Computed values

When ZrSi4C3Ge2 (P3m1) is calculated with LDA, the density of states N(E) averaged over approximately EF ± 0.2 eV is 0.305 states/eV per atom.

We ran PBEsol on GeSnSSe (R3m) (at 4 GPa) and found that its (V − V0)/V0 is -6.449 %.

We ran r2SCAN on CoPdNi2Si2Ge2 (Pm) and found that its atomic volume is 13.2 Å3/atom.

When SnSi5C6 (P3m1) (-3% uniaxial strain along [0001]) is calculated with r2SCAN+D3(BJ)-ATM, the strain energy per atom is 16.90 meV atom⁻¹ and the uniaxial stress (tension positive) is -16.35 GPa.

We ran PET-MAD-S 1.6 (machine-learned potential) on WSiC2 (P63mc) and found that its atomic volume is 11.4 Å3/atom.

When Cd2VAsO7 (C2/m) (C2/m order with 100% unlike pairs) is calculated with LDA, the ρ_calc is 5.193 g/cm³, the average nearest-neighbor distance ⟨dNN⟩ is 1.791 Å, the cell length a is 10.78 Å, the lattice constant b is 8.909 Å, the length of lattice vector c is 6.897 Å and the conventional unit-cell parameter β is 116.7 degrees.

When HfMoN2 (P-6m2) is calculated with PBEsol, the density of states N(E) averaged over approximately EF ± 0.2 eV is 0.433 states/eV per atom and the average Fermi velocity is 4.731 10⁵ m/s.

When HfSnO4 (I41/a) (at 12 GPa) is calculated with HSE06@PBE, the calculated minimum direct energy gap is 5.285 eV.

We ran PBEsol on Mo6IrPt (Pm-3) and found that its ΔEf is -0.11 eV/atom.

When Cs6CoZnCl10 (I-42m) (-1.6% uniaxial strain along [110]) is calculated with PBEsol, the magnetic moment is 0.17 μ_B/atom.

We ran PBE on a sheet of Sn2SSe3 (on the lattice of Mo2SSe3) and found that its work function Φ is 5.42 eV.

When BaCaSn2O6 (P4mm) is calculated with SCAN, the calculated minimum direct energy gap is 1.557 eV.

When ZrGeSi2O8 (P3) is calculated with rigid-ion Morse (force field) (remark: without LO-TO splitting), the top zone-centre optical mode is 1077 cm-1.

We ran PET-OMat-S (machine-learned potential) on RbCu4S3 (P4/mmm) (+5.4% shear strain between [110] and [001]) and found that its strain energy per atom is 3.242 meV atom⁻¹ and its τ_shear is 1.044 GPa.

When HfZrS4 (C2/m) (+1% biaxial strain in the (100) plane, other dimensions held) is calculated with PET-OMat-S+D3(BJ) (machine-learned potential), the strain energy per atom is 2.164 meV atom⁻¹ and the average in-plane normal stress (+ tensile, − compressive) is 1.601 GPa.

When TiAlO3 (R3c) is calculated with MACE-MPA-0 (machine-learned potential) (remark: without LO-TO splitting), the top zone-centre optical mode is 678 cm-1.

As measured, unstrained ZrO2 (phase not stated) has a band gap of 5.8 eV. When ZrO2 (I41/amd) (on the lattice of NbO2) is calculated with LDA, the calculated band gap is 2.87 eV.

When In2GaAlO6 (R3) (on the lattice of Sc2GaAlO6) is calculated with PBE, the harmonic average of the effective mass of holes over crystal directions is 1.829 mₑ.

We ran WC on AgS4Cl (I41/amd) (remark: doubtful: the cell's symmetry or starting geometry may have kept it from a lower structure) and found that its atomic volume is 24.2 Å3/atom.

When Fe3CoPdCu (Amm2) is calculated with EAM (force field) (remark: without LO-TO splitting), the top zone-centre optical mode is 262 cm-1.

We ran PBEsol on KBiO2 (R-3m) (remark: doubtful) and found that its harmonic average of the effective mass of holes over crystal directions is 2.477 mₑ.

Experiment gives LiCl (Fm-3m) a band gap of 9.4 eV (NaCl structure). We ran r2SCAN on rocksalt LiCl and found that its calculated minimum direct energy gap is 7.235 eV.

When ZrSnSSe3 (P3m1) (+2% biaxial strain in the (0001) plane) is calculated with GW (G0W0@PBE), the calculated minimum direct energy gap is 1.575 eV.

Measurements on MgZn2 (P63/mmc) find a volume of 16.23 Å³/atom (diffraction). When cubic Laves phase MgZn2 is calculated with r2SCAN, the atomic volume is 16.0 Å3/atom.

When GaAlAsP (Cm) (+3% uniaxial strain along [100]) is calculated with LAK, the CBM effective mass is 0.39 mₑ.

When Cd2Ge2SSeTe2 (Pmm2) is calculated with PET-OMat-S (machine-learned potential), the ΔEf is -0.27 eV/atom.

We ran PET-OMAD-S (machine-learned potential) on TiWN (Cm) (-0.75% biaxial strain in the (001) plane) and found that its strain energy per atom is 1.408 meV atom⁻¹ and its average in-plane normal stress (+ tensile, − compressive) is -2.623 GPa.

When a 2D form of InSe is calculated with HSE06, the calculated band gap is 2.18 eV.

We ran PET-OMat-S (machine-learned potential) on PbCaH4 (Pmn21) and found that its ΔEf is -0.06 eV/atom.

Experiment gives Ca2SnO4 (Pbam) a = 5.754, b = 9.702, c = 3.266 Å (diffraction, on the paper's own axes). When Ca2SnO4 (Pbam) (-0.5% uniaxial strain along [001]) is calculated with PBE, the cell length a is 5.795 Å, the lattice constant b is 9.849 Å, the length of lattice vector c is 3.286 Å, the ρ_calc is 4.655 g/cm³, the average nearest-neighbor distance ⟨dNN⟩ is 2.178 Å and the smallest first-neighbour distance of tin is 2.058 Å.

When SnSi4 (C2) (on the lattice of GeSi4) is calculated with HSE06@PBE, the calculated band gap is 0.94 eV.

We ran PBE on cubic perovskite BiAlO3 (Pm-3m) (remark: doubtful: it includes the strain energy of another functional's geometry) and found that its relative energy E_rel (reference: R3c structure) is 68.24 meV atom⁻¹.